| crystal | space group | system | theory | remark | result | expt. |
|---|---|---|---|---|---|---|
| CuGaSnTe$_{4}$ | Pc, #7 | temperature: 300 | Boltzmann equation in PET-MAD, on a structure that the potential relaxed and DFT didn't | - | mean lattice thermal conductivity at 300 K by the Boltzmann equation in a learned potential 3.94 W/(m K); lattice thermal conductivity in its best direction at 300 K by the Boltzmann equation in a learned potential 4.61 W/(m K); lattice thermal conductivity in its worst direction at 300 K by the Boltzmann equation in a learned potential 3.51 W/(m K); ratio of the best direction's lattice thermal conductivity to the worst's at 300 K by the Boltzmann equation in a learned potential 1.31; mean lattice thermal conductivity with one isotope of each element at 300 K by the Boltzmann equation in a learned potential 4.01 W/(m K); mean width of the phonons, as a share of their frequency, at 300 K by the Boltzmann equation in a learned potential 1.65 % | - |
| Na5Ba4SrMg5Ga5Se20 | I-4 | - | r²SCAN, of the electrons alone, at long wavelengths | - | refractive index 2.243; birefringence 0.047 | - |
| ScHfTi | Ama2 | - | DFT-r2SCAN | the magnetic order is undecided | net moment 0.0 μB per atom | - |
| SnYNaS₄ | No. 13 | - | HSEsol | - | volume 25 Å³ per atom | - |
| BiTh$_{3}$Te$_{2}$ | P$\bar{3}$m1, #164 | - | linear response in r²SCAN | - | electron-phonon coupling λ in r2SCAN 0.22 | - |
| SrSb$_{2}$Te$_{6}$Se$_{4}$ | C222$_{1}$, #20 | - | HSEsol | - | calculated least direct gap 1.19 eV; calculated band gap with spin-orbit coupling 0.79 eV; density 5.55 g/cm³; energy above competing phases 162 meV/atom | - |
| Ta$_{3}$NbO$_{6}$(010) | P$\bar{1}$, #2 | - | DFT-r2SCAN | - | ionization potential 4.5 eV | - |
| Li$_{2}$Te | P6$_{3}$/mmc, #194 | - | r²SCAN+D4 | - | net moment 0.0 μB per atom | - |
| MgZn$_{4}$S$_{5}$ | P3m1, #156 | - | DFT-HSE06 | - | calculated least direct gap 3.45 eV | - |
| HgBe$_{3}$Te$_{4}$(102) | I$\bar{4}$2m, #121 | - | r²SCAN+rVV10 | - | ionization potential 5.5 eV | - |
| Cs$_{2}$KBi | P6$_{3}$/mmc, #194 | temperature: 300 | Boltzmann equation in r²SCAN+rVV10 | - | mean lattice thermal conductivity at 300 K by the Boltzmann equation in r2SCAN 0.49 W/(m K); lattice thermal conductivity in its worst direction at 300 K by the Boltzmann equation in r2SCAN 0.48 W/(m K); ratio of the best direction's lattice thermal conductivity to the worst's at 300 K by the Boltzmann equation in r2SCAN 1.07; mean width of the phonons, as a share of their frequency, at 300 K by the Boltzmann equation in r2SCAN 4.69 %; share of the lattice thermal conductivity that is tunnelling between modes at 300 K by the Boltzmann equation in r2SCAN 13.15 % | - |
| Ta3Nb | Pm-3n | (100) surface | DFT-r2SCAN | - | work function 3.9 eV | - |
| Pr3HfAs2F7 | R3m | - | DFT-HSE06 | 4f levels left out | calculated least direct gap 1.37 eV | - |
| rock-salt MgTe | - | element: Te | PBEsol, harmonic | - | lowest optical phonon at Γ (negative if imaginary) by PBEsol 156 cm⁻¹; highest phonon at Γ without the LO shift by PBEsol 156 cm⁻¹; lowest phonon among the waves that double the cell (negative if imaginary) by PBEsol 39 cm⁻¹; most imaginary phonon (negative, or 0 if there is none) by PBEsol 0 cm⁻¹; top of the phonon spectrum by PBEsol 281 cm⁻¹; mean phonon frequency by PBEsol 130 cm⁻¹ | MgTe (phase not stated): zone-centre TO phonon 235 cm⁻¹ (300 K, Raman spectroscopy) |
| ZnHf$_{4}$S$_{8}$ | F$\bar{4}$3m, #216 | - | r²SCAN+rVV10 | - | density 6.28 g/cm³; energy above competing phases 9 meV/atom; cohesive energy 5.74 eV/atom; states at Fermi level 0.37 per eV per atom | - |
| CoCrO$_{3}$ | R$\bar{3}$, #148 | temperature: 300 | Boltzmann equation in r²SCAN | - | mean width of the phonons, as a share of their frequency, at 300 K by the Boltzmann equation in r2SCAN 0.40 %; share of the lattice thermal conductivity that is tunnelling between modes at 300 K by the Boltzmann equation in r2SCAN 0.00 % | - |
| InAl4N5 | Pna21 | - | DFT-HSE06 | - | calculated band gap 4.2 eV | Al0.8In0.2N (alloy, P63mc): band gap 4.44 eV (film, in the basal plane, 300 K, spectroscopic ellipsometry) |
| RbLaHgTe$_{3}$ | Pnma, #62 | temperature: 300 | Boltzmann equation in PET-MAD, on a structure that the potential relaxed and DFT didn't | - | mean lattice thermal conductivity at 300 K by the Boltzmann equation in a learned potential 0.39 W/(m K); lattice thermal conductivity in its best direction at 300 K by the Boltzmann equation in a learned potential 0.63 W/(m K); lattice thermal conductivity in its worst direction at 300 K by the Boltzmann equation in a learned potential 0.18 W/(m K); ratio of the best direction's lattice thermal conductivity to the worst's at 300 K by the Boltzmann equation in a learned potential 3.54; mean lattice thermal conductivity with one isotope of each element at 300 K by the Boltzmann equation in a learned potential 0.39 W/(m K); mean width of the phonons, as a share of their frequency, at 300 K by the Boltzmann equation in a learned potential 5.82 % | - |
| rock-salt LuS | Fm-3m | - | DFT-r2SCAN | - | root-mean-square Fermi velocity 9.84 10⁵ m/s; plasma frequency along a 7.37 eV; plasma frequency along b 7.37 eV; plasma frequency along c 7.37 eV | - |
| Tl4Ge8S3 | R-3m | - | DFT-HSE06 | - | calculated band gap 0.7 eV | - |
| AlVO$_{4}$ | C2/m, #12 | - | DFT-r2SCAN | - | volume 11 Å³ per atom | - |
| RbCuSe$_{4}$ | P2$_{1}$2$_{1}$2$_{1}$, #19 | temperature: 300, mass of: Rb, mass: 204.4 | Boltzmann equation in r²SCAN+rVV10, with Rb's mass set to 204.4 | - | mean lattice thermal conductivity at 300 K by the Boltzmann equation in r2SCAN, with one element's mass changed 0.55 W/(m K); lattice thermal conductivity in its best direction at 300 K by the Boltzmann equation in r2SCAN, with one element's mass changed 0.89 W/(m K); lattice thermal conductivity in its worst direction at 300 K by the Boltzmann equation in r2SCAN, with one element's mass changed 0.36 W/(m K); ratio of the best direction's lattice thermal conductivity to the worst's at 300 K by the Boltzmann equation in r2SCAN, with one element's mass changed 2.50; mean lattice thermal conductivity with one isotope of each element at 300 K by the Boltzmann equation in r2SCAN, with one element's mass changed 0.56 W/(m K); mean width of the phonons, as a share of their frequency, at 300 K by the Boltzmann equation in r2SCAN, with one element's mass changed 3.70 % | - |
| MgPtO$_{3}$ | R3c, #161 | temperature: 300 | Boltzmann equation in PET-MAD, on a structure that the potential relaxed and DFT didn't | - | mean lattice thermal conductivity at 300 K by the Boltzmann equation in a learned potential 40.01 W/(m K); lattice thermal conductivity in its best direction at 300 K by the Boltzmann equation in a learned potential 45.05 W/(m K); lattice thermal conductivity in its worst direction at 300 K by the Boltzmann equation in a learned potential 37.49 W/(m K); ratio of the best direction's lattice thermal conductivity to the worst's at 300 K by the Boltzmann equation in a learned potential 1.20; mean lattice thermal conductivity with one isotope of each element at 300 K by the Boltzmann equation in a learned potential 40.65 W/(m K); mean width of the phonons, as a share of their frequency, at 300 K by the Boltzmann equation in a learned potential 0.60 % | - |
| VMn$_{2}$Co$_{3}$Ge$_{3}$ | Amm2, #38 | - | phonons alone in PBEsol, with the spins held in order, at 300 K | relaxed again to an a axis 8% shorter than its try's | phonon-limited resistivity at 300 K 155.81 μΩ cm; phonon-limited mean free path of electrons at 300 K 2.2 nm | - |
| YTcRu | Imma, #74 | - | DFT-r2SCAN | - | net moment 0.0 μB per atom | - |
| Na$_{5}$Tb$_{4}$Si$_{4}$O$_{16}$F | I$\bar{4}$, #82 | - | DFT-r2SCAN | - | density 5.20 g/cm³; energy above competing phases -8 meV/atom | - |
| Sc$_{6}$HfTa$_{2}$C$_{6}$N$_{3}$ | P$\bar{3}$1m, #162 | gap: HSE06, wavelength: 248, period: 100, width: 27, height: 150 | r²SCAN, with independent particles | - | film's refractive index n at 248 nm 2.72; film's extinction coefficient k at 248 nm 1.62 | - |
| awaruite (FeNi$_{3}$) | - | - | r²SCAN, Reuss's bound at 300 K | - | Reuss bulk modulus at 300 K by r2SCAN 202.3 GPa | - |
| Ba2PtIn2BiAs2 | P3m1 | (10-13) surface | r²SCAN+rVV10 | - | surface energy 0.7 J/m² | - |
| Ba$_{8}$Fe$_{7}$GaSi$_{4}$O$_{28}$ | P1, #1 | - | r²SCAN+U | - | density 4.64 g/cm³; energy above competing phases 9 meV/atom | - |
| MgScZr$_{2}$N$_{4}$ | P4/mmm, #123 | spin-orbit: if heavy | phonons alone in r²SCAN, at 300 K | - | phonon-limited resistivity at 300 K 15.63 μΩ cm; mean free path of electrons at 300 K in r2SCAN, with any correction for spin-orbit coupling 12.8 nm | - |
| TeO$_{2}$ | P2$_{1}$2$_{1}$2$_{1}$, #19 | - | r²SCAN+D4 | - | volume 15 Å³ per atom | volume 15.23 Å³/atom (diffraction) |